DFT results

formula	symmetry	case	theory	result	observed
ZnSb2Te	R3m	-	r2SCAN+D3(BJ)	unit-cell parameter a 4.239 Å; cell parameter along the c axis 23.94 Å	-
ε-nickel nitride	-	S<sub>N</sub>, doped with 25% sulfur	DFT (r2SCAN)	unit-cell parameter a 4.693 Å; cell parameter along the c axis 4.286 Å; mean dopant–neighbour distance over the 6 closest atoms 2.092 Å; volumetric strain based on volume per atom 6.460 %	-
trigonal Ga<sub>7</sub>AlTe<sub>2</sub>Se<sub>6</sub>	P3m1	In<sub>Ga</sub> (site 3 of 7), 1 in every 28 substituted	r2SCAN+D3(BJ)	unit-cell parameter a 3.848 Å; cell parameter along the c axis 32.65 Å; mean dopant–neighbour distance over the 4 closest atoms 2.610 Å; volumetric strain based on volume per atom 0.596 %	-
MnFe<sub>3</sub>Co	-	(010) surface slab, thickness ≈ 8 Å, indices referred to the ordered cell	DFT (PBEsol)	unit-cell parameter a 2.406 Å; b-axis lattice constant 11.51 Å; avg. NN distance r<sub>NN</sub> 2.378 Å; vertical distance between the top and bottom atoms 5.966 Å	-
hcp Ru	P63/mmc	Hf substituting for Ru, 1 in 36	DFT (r2SCAN)	unit-cell parameter a 2.714 Å; cell parameter along the c axis 4.285 Å; mean dopant–neighbour distance over the 12 closest atoms 2.737 Å; volumetric strain based on volume per atom 1.322 %	-
monoclinic Zn<sub>2</sub>CdBeS<sub>2</sub>Te<sub>2</sub>	Pm	-	hybrid DFT (HSE06)	unit-cell parameter a 7.020 Å; b-axis lattice constant 4.088 Å; cell parameter along the c axis 7.119 Å; crystallographic density D<sub>x</sub> 4.926 g/cm3; avg. NN distance r<sub>NN</sub> 2.334 Å; average bond length from Cd to its 4 closest atoms 2.606 Å	-
BaLaCuS2Se	Cmcm	P substituting for Se, 1 in 6	DFT (r2SCAN)	unit-cell parameter a 4.198 Å; b-axis lattice constant 13.78 Å; cell parameter along the c axis 11.08 Å; mean dopant–neighbour distance over the 2 closest atoms 2.262 Å; volumetric strain based on volume per atom -0.343 %	-
wurtz-stannite MgCu<sub>2</sub>SiS<sub>4</sub>	-	-	DFT (r2SCAN)	unit-cell parameter a 7.531 Å; b-axis lattice constant 6.403 Å; cell parameter along the c axis 6.165 Å	a = 7.563, b = 6.448, c = 6.179 Å (single crystal, single-crystal X-ray diffraction, on the paper's own axes)